First-principles data

Experimentally, NiC2N2S2 (C2/m) has a band gap of 2.5 eV (powder, diffuse reflectance).
Task: estimate the BEEF-vdW result for NiC2N2S2 (C2/m).
Answer: computed E_gap 0.70 eV

Task: estimate the HSE06+D3(BJ) result for a sheet of In2Sb2Se3Te3 (P1) (2 layers).
Answer: computed E_gap 0.00 eV

Q: What does hybrid DFT (HSE06) give for the (100) face of YTiIr₂Al (I4̄m2) (film thickness 8.0 Å)?
A: The computed E_gap is 0.00 eV.

Q: What does DFT-PBEsol give for the (112̄0) face of Hf₄Sb₂AsP (P3̄m1) (film thickness 5.7 Å)?
A: The computed E_gap is 0.00 eV.